Computed values

When Sb2SeTe2 (R-3m) is measured, the highest zone-centre phonon is 168 cm⁻¹ (rhombohedral tetradymite-type, 300 K, polarised micro-Raman). SevenNet-0+D3(BJ) (machine-learned potential) predicts that tetradymite-type Sb₂SeTe₂ (remark: without LO-TO splitting) has a top zone-centre optical mode of 176 1/cm. As measured, HfO2 (monoclinic, P21/c) has a smallest direct gap of 5.61 eV (powder, 300 K, diffuse reflectance). DFT (LDA) predicts that rutile HfO₂ has a calculated lowest direct bandgap of 3.777 eV. PBE+U gives Ag1 Co3 Cr4 O12 (space group Im3̄, no. 204) a maximum spin magnetic moment on a single atom of 2.820 μB. MEAM (force field) predicts that PtNi3 (space group Cmmm) (+3% shear strain between [010] and [100]) has an energy difference ΔE with respect to the unstrained lattice of 3.296 meV/atom and a shear stress of 2.900 GPa. PBE+U gives Eu1 Pd2 Sn2 (space group P4/nmm, no. 129) an average volume per atom of 24 A^3/atom. DFT-PBEsol predicts that Hf1 O6 Sr2 Zr1 (space group I4/m, no. 87) (ε_biax = +0.8% in the (001) plane) has an energy difference ΔE with respect to the unstrained lattice of 1.434 meV/atom and a mean biaxial stress (tension positive) of 2.380 GPa. DFT-r2SCAN predicts that a 2D form of Mo1 Se1 Te1 (remark: doubtful) has an ionization potential of 4.1 eV. DFT-PBEsol gives WS3 (space group P4/nmm) an average volume per atom of 29 A^3/atom. As measured, NbN (hexagonal) has a formation enthalpy of -56.8 kcal/mol. PW91 gives δ′-NbN (initialized in the P63/mmc phase) (remark: doubtful: it includes the strain energy of another functional's geometry) an E_form of -1.2 eV/atom. When Nb1 P1 (I41md) is measured, the highest zone-centre phonon is 391 cm⁻¹ (single crystal, Raman at room temperature). DFT (LDA) predicts that Nb1 P1 (space group P6̄m2, no. 187) (remark: without LO-TO splitting) has a top zone-centre optical mode of 375 1/cm. DFT-PBEsol predicts that Ge2 Si6 V1 W3 (space group Cm, no. 8) (ε_biax = +1% in the (100) plane) has an average volume per atom of 14 A^3/atom. r²SCAN+D4 predicts that nevskite (BiSe) has a calculated bandgap energy of 0.0 eV.